DFT results

GdHg2Sn (P4/mmm) | r2SCAN meta-GGA | cell volume per atom 24 Å³/atom
Mg15Hf48AuN16 (Fmm2) | r2SCAN meta-GGA | cell volume per atom 18 Å³/atom
GaTaO4 (Pnc2) | G0W0 from r²SCAN (with r²SCAN's spin-orbit coupling added) | calculated spin-orbit-corrected G0W0 minimum direct gap 5.62 eV | calculated G₀W₀+SOC gap difference Eg(direct) − Eg(fundamental) 0.12 eV
Y3Pd4Al7 (C2/m), (100) surface | r²SCAN+rVV10 | vacuum work function 3.6 eV
MgZn3Te4 (Pmn21) | HSE06 hybrid DFT | calculated VBM–CBM gap 2.5 eV; vs measured: MgZn3Te4 (alloy, F-43m): band gap 2.4 eV (UV-vis-NIR transmittance)
B2 HfRu (Pm-3m), species: O2 | r2SCAN meta-GGA | exothermicity of the O2 uptake reaction 9.68 eV per molecule | first-step O2 uptake by mass 11.4 %
Mg4VO5 (C2/m) | HSE06 hybrid DFT | calculated direct band gap 3.60 eV
La2Ir2Sn (C2/c) | r²SCAN+rVV10 | crystal elongation from the Wulff construction 1.07 | flatness of the crystal's equilibrium form 1.033 | proportion of the equilibrium particle surface occupied by the dominant facet type 19 % | ⟨γ⟩_Wulff 1.27 J m-2 | formation energy at a particle size of 5 nm -0.619 eV/atom | Wadell sphericity of the Wulff polyhedron 0.95
triclinic CaHPO4 (P1) | r2SCAN meta-GGA | shear modulus 43 GPa | elastic modulus 109 GPa
ZnN2H4Te (P2_1) | r²SCAN+D4 | density ρ 3.62 g/cm^3 | energy relative to the most stable decomposition products 135 meV atom⁻¹
Sr3Al2As4 (C2/c) | HSE06 hybrid DFT | calculated direct band gap 1.78 eV | calculated band gap including spin-orbit coupling 1.75 eV
Cr8Hf7MoF48 (I4/mmm) | PBE0 | density ρ 3.99 g/cm^3 | energy relative to the most stable decomposition products 25 meV atom⁻¹
Hf9W4Se (P6_3/mmc) | r2SCAN meta-GGA | K0 141 GPa
CaYCuAs2 (P6_3mc) | r2SCAN meta-GGA | cell volume per atom 22 Å³/atom
Cu2GaAlSe4 (P222_1) | r2SCAN meta-GGA | cell volume per atom 22 Å³/atom
LuScSiO5 (C2/c) | r²SCAN (on a learned potential's structures, which DFT didn't relax again where its forces were small, with any size correction from that potential's own relaxations) (remark: here with no correction for the supercell's size) | interstitial Cu migration barrier along the lowest-energy path 0.625 eV